L21 Zn2CuAu; PBE; volume 14.8 Å³ per atom [lab value: volume 14.38 Å³/atom (diffraction)]
lead diiodide (PbI2), nanosheet, strained -1% along both in-plane axes; PBE+D3(BJ); lowest optical phonon at the zone centre (negative if imaginary) 64.35 cm⁻¹
Si2GeSn in P3m1, No. 156, ε_[0001] = +0.5%, uniaxial; MACE-MPA-0 (machine-learned potential); energy relative to the unstrained cell 0.214 meV/atom; uniaxial stress, positive in tension 0.556 GPa
Pd4GeSi3 in Pm, No. 6; r2SCAN+rVV10 (remark: doubtful: it includes the strain energy of another functional's geometry); energy of formation -0.49 eV per atom
RuTiSi4 in R-3m; PET-OMat-S (machine-learned potential); elastic constant C44 110.8 GPa
FeBaO3 in Pm-3m, No. 221, shear strain of +0.75% between the [001] and [110] directions; HSE06; largest spin moment on one atom 3.520 μB
rutile hafnium dioxide in P4_2/mnm, No. 136, ε_[110] = +2%, uniaxial; HSE03; calculated smallest direct gap 5.192 eV [lab value: unstrained HfO2 (monoclinic, P21/c): smallest direct gap 5.61 eV (powder, 300 K, diffuse reflectance)]
Zn3Sb2O8 in C2/c, No. 15; HSE06@PBE; calculated band gap 3.07 eV